With r2SCAN, we obtain for gadolinium bromotungstate (P-1) a volume of 18 A^3/atom.

With r2SCAN, we obtain for Zr$_{2}$MnFe$_{3}$ (R-3m) a volume of 15 A^3/atom.

Calculations on barium cobalt niobate (P-3m1) with r2SCAN+U yield a volume of 14 A^3/atom.

With r2SCAN+rVV10, we obtain for BaInSb (P3m1) a volume of 36 A^3/atom.

Calculations on Cu$_{15}$Ga$_{4}$Ge (P4/mmm) with r2SCAN yield a volume of 12 A^3/atom.

Calculations on LaFeRhSi$_{2}$ (P4/nmm) (spin-unpolarized) with r2SCAN yield a volume of 17 A^3/atom.

Calculations on Nd2SiS5 (P21/c) with HSE06 yield a volume of 23 A^3/atom.

With r2SCAN+rVV10, we obtain for TlGaF$_{6}$ (R-3) a volume of 13 A^3/atom.

Calculations on LiAgMgI$_{4}$ (I-4) with r2SCAN yield a volume of 37 A^3/atom.

Calculations on YB (R-3m) with r2SCAN+D4 yield a volume of 17 A^3/atom.

Calculations on Cd$_{2}$OTe (I-42d) with r2SCAN yield a volume of 24 A^3/atom.

With r2SCAN+U, we obtain for Ca$_{4}$Ti$_{4}$O$_{11}$ (P1) a volume of 12 A^3/atom.

With r2SCAN+rVV10, we obtain for ZnPdF$_{6}$ (R-3) a volume of 12 A^3/atom. Experimentally, it has a volume of 12.10 Å³/atom (diffraction).

With HSE06, we obtain for Ca$_{4}$Ti$_{3}$SnSi$_{4}$O$_{20}$ (P-1) a volume of 12 A^3/atom.

Calculations on Y$_{2}$TlTe (Cmcm) with r2SCAN+rVV10 yield a volume of 28 A^3/atom.

With PBE0, we obtain for In$_{7}$CrSi$_{4}$F$_{24}$ (P-43m) a volume of 17 A^3/atom.